Computed values

formula; symmetry; system; theory; result; measured
magnesium aluminum sulfide (Mg₃Al₂S₆); R3, No. 146; -; r2SCAN0; calculated smallest direct gap 5.234 eV; -
fcc Co; -; -; vdW-DF-cx; "density of states within about 0.2 eV of the Fermi level 1.160 states/eV per atom; mean Fermi velocity 3.699 10⁵ m/s; spin polarisation near the Fermi level -73.85 %; shear modulus (Hill average) 112.2 GPa; Young's modulus (Hill average) 289.8 GPa; elastic constant C11 319.8 GPa"; "Young's modulus 199.7 GPa (β (fcc), 298 K), C11 225 GPa (298 K); Co (P63/mmc): shear modulus 76.532 GPa"
MnPdN2; I-42d; -3.6% uniaxial strain along [100]; PET-MAD-S 1.6 (machine-learned potential); volume 11.1 Å³/atom; -
ordered Ta₀.₃Nb₀.₇; C2/m, No. 12; -; hybrid DFT (HSE06); density of states within about 0.2 eV of the Fermi level 1.169 states/eV per atom; -
Cd3Sn2Se3TeS; Cm; -; hybrid DFT (HSE06); mean distance from the Sn site to its 4 nearest neighbours 2.865 Å; -
SrLi6Zn4; P-6m2; -; DFT (r2SCAN); density of states within about 0.4 eV of the Fermi level 0.450 states/eV per atom; -
V₁₅Co intermetallic; Cmmm, No. 65; -; hybrid DFT (HSE06); density of states within about 0.4 eV of the Fermi level 1.054 states/eV per atom; -
CsMg3ZnPAs2; Pmm2; -1% biaxial strain in the (010) plane; DFT (r2SCAN); volume 24.9 Å³/atom; -
Pb₂H₆Zn; P2₁/c, No. 14; -; r2SCAN+rVV10; electron effective mass 0.31 m_e; -
Au6InSn; Cmmm; +2.25% shear strain between [100] and [010]; DFT (r2SCAN); "density of states within about 0.2 eV of the Fermi level 0.345 states/eV per atom; energy relative to the unstrained cell 0.480 meV/atom; shear stress 0.374 GPa"; -
Sr₂OTe; P4/nmm, No. 129; at 4 GPa; GW (G0W0@PBEsol); "onset of strong absorption (10 per μm) 4.130 eV; reflectance at 589 nm 14.80 %; refractive index at 589 nm 2.251; extinction coefficient at 589 nm 0.000; refractive index at 193 nm 2.368; extinction coefficient at 193 nm 1.279"; -
SbOBr; P4/nmm, No. 129; -; HSE06+BSE; median energy of the optical transitions 5.097 eV; -
Na₂Li₄Ac₂BiSb₃; Cm, No. 8; -; DFT (r2SCAN); volume 26.3 Å³/atom; -
cobalt tungsten arsenide (CoWAs₂); P6₃/mmc, No. 194; -; SOGGA11; calculated band gap 0.00 eV; -
MoCrPt6; P4/mmm; +1% biaxial strain in the (100) plane; DFT-PBEsol; "density of states within about 0.2 eV of the Fermi level 0.914 states/eV per atom; spin polarisation near the Fermi level 45.27 %; largest spin moment on one atom 3.132 μB; energy relative to the unstrained cell 3.034 meV/atom; mean in-plane stress, positive in tension 3.313 GPa"; -
iron chloride (FeCl₂); R3̄m, No. 166; -; hybrid DFT (HSE06); magnetic moment 1.33 μB/atom; saturation moment per atom 1.467 μB (single crystal, in a saturating field, 4.2 K, saturation magnetisation above the metamagnetic transition)